formula	symmetry	case	observed	functional	remark	volume [Å³ per atom]
In<sub>4</sub>GaSb<sub>2</sub>As<sub>3</sub>	#160	-	-	DFT-PBEsol	-	29.6
zinc-blende indium arsenide	-	+0.75% isotropic strain within the (110) plane	unstrained InAs (F-43m): volume 27.79 Å³/atom (diffraction)	GFN1-xTB (tight binding)	-	28.3
K<sub>2</sub>NaMnF<sub>6</sub>	#139	-	-	DFT-PBE	-	15.2
CuInF<sub>4</sub>	#12	-1.6% isotropic strain within the (001) plane	-	DFT (LDA)	-	12.8
Cu<sub>2</sub>CN<sub>2</sub>	#139	-	-	vdW-DF-cx	-	12.1
hexagonal Laves phase HfFe<sub>2</sub>	-	-	-	DFT-PBEsol	-	13.5
BaSnTe2	R-3m	-	-	revPBE	-	40.0
L12 WCo<sub>3</sub>	-	-	WCo3 (P63/mmc): volume 11.69 Å³/atom (diffraction)	DFT (LDA)	doubtful	10.9
CrFeBAs	Pmn21	-	-	PET-OMat-S (machine-learned potential)	-	11.3
γ-stannous fluoride	#92	uniaxial strain ∥ [001]: +1.5%	unstrained SnF2 (P212121): volume 18.11 Å³/atom (diffraction)	PET-OMat-S (machine-learned potential)	-	19.6
Nb2Mo3	C2/m	-1% uniaxial strain along [100]	-	MACE-MPA-0 (machine-learned potential)	-	16.5
ordered Mg<sub>0.5</sub>Zn<sub>0.5</sub>O	#156	uniaxial strain ∥ [0001]: -2%	-	PET-OMat-S+D3(BJ) (machine-learned potential)	-	11.9
Al5BN6	P3m1	-	-	DFT-PBEsol	-	9.8
wurtzite indium antimonide	-	-	InSb (F-43m): volume 33.98 Å³/atom (diffraction)	rSCAN	-	35.3
BiFeO<sub>3</sub> (bismuth ferrite)	#160	-	BiFeO3 (R3c): volume 12.40 Å³/atom (10 K, diffraction)	revTPSS	-	12.8
YNbO<sub>4</sub> (yttrium niobate)	#4	-1.6% isotropic strain within the (100) plane	unstrained YNbO4 (C2/c): volume 12.22 Å³/atom (diffraction)	DFT-PBEsol	-	11.5